r2SCAN predicts that Ca2MgAl2Se6 (No. 1) has a calculated band-gap energy of 2.35 eV. MACE-MPA-0 (machine-learned potential) predicts that L12 TiCo3 (No. 221) (+1.5% (001) biaxial strain) has a minimum optical phonon frequency ω_min at the Γ point (imaginary modes negative) of 151.0 1/cm. r2SCAN predicts that MgZr2O5 (No. 63) (remark: doubtful) has a hole effective mass m_h* harmonically averaged over directions of 1.206 mₑ. PET-MAD-S 1.6+D3(BJ) (machine-learned potential) predicts that Te4Sb3AsBr4 (Cm) (on the lattice of Te4Sb3AsI4) has a minimum optical phonon frequency ω_min at the Γ point (imaginary modes negative) of 26.68 1/cm. PET-OMAD-S (machine-learned potential) predicts that K2CaPbBr6 (R3) has an atomic volume of 35.6 Å³/atom. r2SCAN predicts that La2AgSn3 (No. 8) has a formation energy per atom of -0.66 eV per atom. rVV10 gives CaIn2Cl4 (C2/m) a minimum optical phonon frequency ω_min at the Γ point (imaginary modes negative) of 25.11 1/cm. AM05 gives Sr2BaIn (P4mm) (remark: doubtful: it relaxed to a cell whose proportions differ from the given one's by over 8%) an atomic volume of 42.2 Å³/atom. HSE06 predicts that TiSnPtSe6 (No. 149) (under 3 GPa) has a calculated min. direct gap of 0.565 eV. r2SCAN predicts that ScZrPd4Ga2 (P-6m2) has a ρ_ph(300 K) in the ab plane of 26.19 μΩ-cm, a phonon contribution to the c-axis resistivity at 300 K of 63.70 μΩ-cm, an electron-phonon coupling strength λ of 0.569 and a mean free path of electrons at 300 K of 4.160 nm. rVV10 gives SnH3Cl (No. 36) (under 4 GPa) a calculated min. direct gap of 3.877 eV. r2SCAN+D3(BJ) predicts that 3R-MoSe2 (+1.5% uniaxial deformation along [11-20]) has a minimum optical phonon frequency ω_min at the Γ point (imaginary modes negative) of 169.5 1/cm. WC gives Na3InP2 (No. 72) ((001) biaxial strain, ε_∥ = -3%, ε_⊥ = 0) a calculated min. direct gap of 0.968 eV. Measurements on unstrained Na3InP2 (P21/c) find a band gap of 1.37 eV (powder, UV-Vis reflectance). PBEsol gives Rb2Li2ZnCdSe4 (No. 21) an atomic volume of 24.8 Å³/atom. optB88-vdW gives V2Fe (No. 63) (at the lattice parameters of Ti2Fe) a net spin moment of 0.13 μB/atom. r2SCAN predicts that Y2ZrN3 (No. 164) (under 4 GPa) has a volumetric strain of -1.915 %. HSE06 gives Zr6ZnSn (No. 200) a density of states N(E) averaged over approximately E_F ± 0.2 eV of 0.772 states/eV per atom. GLLB-SC predicts that TiSi3C4 (No. 156) has a conduction-band effective mass of 1.08 mₑ. HSE06 gives KNa2Au3SbAs (R3m) (remark: without LO-TO splitting) a highest-frequency Γ mode without LO–TO splitting of 224 1/cm. r2SCAN gives ReFe2In (No. 225) (remark: doubtful) a formation energy per atom of 0.44 eV per atom. PBEsol predicts that CuSi2P3 (Imm2) (remark: without LO-TO splitting) has a highest-frequency Γ mode without LO–TO splitting of 518 1/cm. vdW-DF2 predicts that ScAl3N4 (No. 156) (+1% (0001) biaxial strain) has a calculated min. direct gap of 3.002 eV. rMS-RPBEl gives SnGe5P6 (Cm) (remark: doubtful: it includes the strain energy of another functional's geometry) a formation energy per atom of 0.04 eV per atom. PBEsol gives MgHgS2 (No. 115) (under 1 GPa) a cell parameter a of 4.096 Å, a unit cell dimension c of 5.607 Å, a ρ_calc of 5.101 g/cm^3, an average nearest-neighbor distance of 2.458 Å, a shortest Mg–X distance (X in the first shell) of 2.433 Å and a longest Mg bond length in the first coordination shell of 2.433 Å.